Simulation summary

Formula & Space group & observed & Theory & Result \\
\hline
cubic calcium zirconate & - & - & DFT (LDA) & CBM effective mass 0.49 m_e \\
CoSe (cobalt(II) selenide) & #194 & volume 15.12 Å³/atom (diffraction) & revPBE & volume per atom 15.0 Å^3/atom \\